## BaRhAsO6 in P-31c
DFT-r2SCAN results
net magnetic moment μ: 0.22 μ_B/atom

## Ce2NOCl in P2/m
DFT-PBEsol results
V/N: 18.6 A^3/atom

## HfNi7 intermetallic in P-6m2
SCAN results
average DOS within approximately ±0.2 eV of the Fermi level: 1.096 states/eV per atom
spin polarization around the Fermi energy: -68.76 %
max. atomic spin moment m_s: 0.767 Bohr magnetons

## GaSeBr7 in Pc, +1% uniaxial strain along [100]
r2SCAN+D3(BJ) results
effective mass of electrons: 1.82 mₑ

## BaCuTe2 (barium copper telluride) in P4/nmm, -0.5% biaxial strain in the (001) plane
DFT-HSE06 results
average DOS within approximately ±0.2 eV of the Fermi level: 0.156 states/eV per atom

## Au3Sn in Fm-3m
BEEF-vdW results
V/N: 20.6 A^3/atom

## Mg3HgZn3S7 in R3m
PET-OMat-S (machine-learned potential) results
C44: 19.31 GPa
VRH Poisson's ratio: 0.327
polycrystalline longitudinal sound velocity: 4.916 km/s
transverse wave speed c_T in a polycrystalline solid: 2.495 km/s
elastic Debye temperature θ_D: 295.5 K

## In2Al3P4Sb in Imm2
DFT-PBEsol results
transverse wave speed c_T in a polycrystalline solid: 3.057 km/s
elastic Debye temperature θ_D: 351.9 K

## CrRu5 intermetallic in Cmmm
DFT-r2SCAN results
remark: doubtful: it includes the strain energy of another functional's geometry
formation enthalpy: 0.18 eV per atom

## C10H2CuF12O4 in P-1, at 4 GPa
r2SCAN+D3(BJ)-ATM results
V/N: 9.7 A^3/atom
expt.: C10H2CuF12O4 (P-1) at ambient pressure: volume 12.02 Å³/atom (100 K, diffraction)

## Fe4Co6Pd5Pt intermetallic in P-1
DFT-HSE06 results
remark: doubtful: the cells may differ in a second way, such as a distortion that only some of them made, so their differences needn't come from the stated change
average DOS within approximately ±0.4 eV of the Fermi level: 0.350 states/eV per atom
spin polarization around the Fermi energy: -35.07 %
max. atomic spin moment m_s: 3.279 Bohr magnetons

## Zr3NiLiCuAl3 in P-62c, at 3 GPa
vdW-DF2 results
V/N: 16.9 A^3/atom

## KAlTe2 (potassium aluminum telluride) in P42/m, -1.5% biaxial strain in the (001) plane
DFT-PBEsol results
directionally averaged hole effective mass (harmonic mean): 0.827 mₑ
energy relative to the unstrained structure: 1.342 meV per atom
avg. in-plane stress (+ = tension): -0.222 GPa

## ZrNiCuSi2 (zirconium nickel copper silicide) in I-4m2
AM05 results
formation enthalpy: -0.76 eV per atom

## C8H4N2S2 in P21/c, at 6 GPa
rVV10 results
V/N: 9.5 A^3/atom
expt.: C8H4N2S2 (P21/c) at ambient pressure: volume 11.69 Å³/atom (153 K, diffraction)

## GeH2I2 in C2/m
MS2 results
effective mass of electrons: 0.35 mₑ